Q: What does r²SCAN+rVV10 give for ordered Ga₀.₂₅Al₀.₇₅P₀.₅As₀.₅(112̄0) (P3m1, No. 156) (3.9 Å thick film)?
A: The ionization potential is 6.0 eV.

Q: What does HSE06 give for a neutral La-on-Pt antisite in SrLaPt2P2 (P63/mmc) (48-atom cell, from the pure elements) (remark: doubtful: it includes the strain energy of another functional's geometry)?
A: The E_f is 2.6 eV.

Q: What does r²SCAN give for Pb4Sn3Se7 (C2/m)?
A: The a-axis lattice constant is 7.477 Å, the b is 4.321 Å and the c-axis length is 24.85 Å.

Task: estimate the r²SCAN result for a neutral Pd_Cu center in Al₃CuPd₂ (P3̄m1, No. 164) (36-atom supercell).
Answer: electronic DOS in a window of about ±0.4 eV centered on the Fermi energy 0.227 states/eV per atom

Task: estimate the r²SCAN result for ZnSe(100) (Pmmn, No. 59) (8.0 Å thick film).
Answer: electron affinity χ 3.7 eV
Experimentally, ZnSe (F-43m) has an electron affinity of 4.09 eV (300 K).

Task: estimate the r²SCAN result for a neutral V_Rh center (next to 10 Mg) in Rh₃LaMg₉ (P1̄, No. 2) (26-atom supercell, elemental reference states).
Answer: E_f 2.1 eV

Task: estimate the PBEsol+DMFT result for a Sb_Mn center in L21 AlCo₂Mn (1 in every 8 substituted).
Answer: largest long-lived d-shell local moment in the paramagnetic state 3.296 Bohr magnetons and largest instantaneous d-shell magnetic moment 3.505 Bohr magnetons

Q: What does r²SCAN give for a neutral V_Cl center in Mn₂SCl₂ (C2/m, No. 12) (30-atom supercell) (remark: doubtful)?
A: The total spin magnetic moment of the cell is 0.279 Bohr magnetons and the largest on-site spin moment is 4.442 Bohr magnetons.

Task: estimate the LDA result for Zr₃MoO₈ (C222, No. 21).
Answer: magnetic moment 0.2 μ_B/atom

Q: What does r²SCAN+rVV10 give for a Ru_Nb center in fergusonite NbLaO₄ (dopant: Ru, 25%)?
A: The total spin magnetic moment of the cell is 1 Bohr magnetons and the largest on-site spin moment is 0.544 Bohr magnetons.

Q: What does LDA give for barite-type TlO₄Cl(100) (9.3 Å thick film) (remark: doubtful: it includes the strain energy of another functional's geometry)?
A: The surface energy γ is 0.2 J/m2.

Q: What does vdW-DF-cx give for rutile-type SiO₂?
A: The calculated largest gap near EF is 5.503 eV and the calculated HOMO-LUMO energy gap ΔEHL is 5.503 eV.
Measurements on SiO2 (P42/mnm) find an optical gap of 8.75 eV (single crystal, 290 K, optical absorption threshold).

Q: What does HSE06+D3(BJ) give for a neutral V_Se center (site 1 of 3) in ordered GaTe₀.₂₅Se₀.₇₅ (Pmn2₁, No. 31) (32-atom supercell)?
A: The calculated largest gap near EF is 0.755 eV and the calculated HOMO-LUMO energy gap ΔEHL is 0.755 eV.

Task: estimate the HSE06 result for a P_Ge center in MgCaGe (P4/nmm, No. 129) (1 in every 8 substituted) (remark: doubtful: a hybrid seldom loses a moment, so this one has probably kept a false state from its start).
Answer: calculated largest gap near EF 0.628 eV, calculated HOMO-LUMO energy gap ΔEHL 0.000 eV, total spin magnetic moment of the cell 0.000 Bohr magnetons and largest on-site spin moment 0.000 Bohr magnetons

Task: estimate the HSE06 result for AgPdSc(110) (I4mm, No. 107) (9.7 Å thick film) (remark: doubtful).
Answer: electronic DOS in a window of about ±0.2 eV centered on the Fermi energy 0.368 states/eV per atom

Q: What does MACE-MPA-0 (machine-learned potential) give for a Si_C center in AlHf₃CN (P3̄m1, No. 164) (1 in every 8 substituted)?
A: The substitution energy E_sub is 3.5 eV.